DFT results

Crystal  Symmetry  Method  Remark  Mean atomic volume [Å³/atom]  experimental value
Hf$_2$Se$_3$  P2$_1$/m  PET-MAD-S 1.6 (machine-learned potential)  -  22.8  -
MgHg4STe2Se2  Pm  r2SCAN  -  30.7  -
V$_3$RuTe$_6$  R$\bar{3}$  BEEF-vdW  not the ground state  24.4  -
ScSnTe  P4/nmm  PET-MAD-S 1.6 (machine-learned potential)  -  25.2  -
Rb2CdF4  I4/mmm  PBEsol  -  19.2  -
LiAg4Cu  Amm2  HISS  -  16.6  -
MoB  Pnma  r2SCAN  -  10.3  MoB (I41/amd): volume 10.23 Å³/atom (diffraction)
ScAuSn  P6$_3$mc  r2SCAN  -  21.5  ScAuSn (F-43m): volume 22.04 Å³/atom (diffraction)
Ti5Ru6Al  Immm  r2SCAN  -  14.2  -
Fe$_3$Ni$_4$Pd  Cmmm  EAM (force field)  -  11.8  -
α-PbO2-type MgF$_2$  -  PBEsol  -  10.8  MgF2 (P42/mnm): volume 10.87 Å³/atom (diffraction)
SrCaPd$_2$Ga$_4$Si$_2$  C2  MS-PBEl  doubtful: this method may have relaxed the cell to another structure than the given one  19.1  -
Na4InBr5  I4/m  SevenNet-l3i5 (machine-learned potential)  -  30.0  -
LuLi$_4$Ag  P6/mmm  HSE06  -  19.7  -
La$_3$InGa  Fmmm  LDA  -  28.4  -
Fe$_3$CoPt$_2$Ni$_6$  Pm  PBEsol  -  11.5  -
Ta$_2$Mo$_5$  I4/mmm  EAM (force field)  -  16.2  -
Sr2AsAt  R-3m  PET-MAD-S 1.6 (machine-learned potential)  -  38.1  -
cubic antiperovskite Sr$_3$NBi  -  r2SCAN  -  28.6  -
BaSr$_3$Ni$_2$H$_8$  Amm2  PET-OMat-S (machine-learned potential)  -  15.3  -
Cu$_2$AlGaS$_4$  C2  PBEsol  doubtful: it relaxed to a cell whose proportions differ from the given one's by over 8%  18.4  -
Si$_4$C  R$\bar{3}$m  r2SCAN  -  16.0  -
Nb2Pt2Ag3Pd5  Cm  HSEsol  -  15.3  -
LaCu$_2$P$_2$  I4/mmm  r2SCAN+SOC  -  17.1  -
Fe$_2$Co$_3$PdPt  Cm  HISS  -  13.8  -
KRbCa$_2$As$_2$  P4mm  r2SCAN  -  34.3  -
TaHf2S4TeSe  Cm  r2SCAN+D3(BJ)  -  23.3  -
Li$_4$TaNbV$_2$S$_8$  Imm2  r2SCAN  -  15.1  -
In$_6$CN$_2$  P$\bar{1}$  PBEsol  -  17.0  -
TiCoNi$_4$Al$_4$  Cm  EAM (force field)  -  13.5  -
Fe$_2$Co$_4$Si$_3$Ge  Pmm2  MACE-MPA-0 (machine-learned potential)  -  12.1  -
CdHgSSe  P3m1  Stillinger-Weber (force field)  -  26.4  -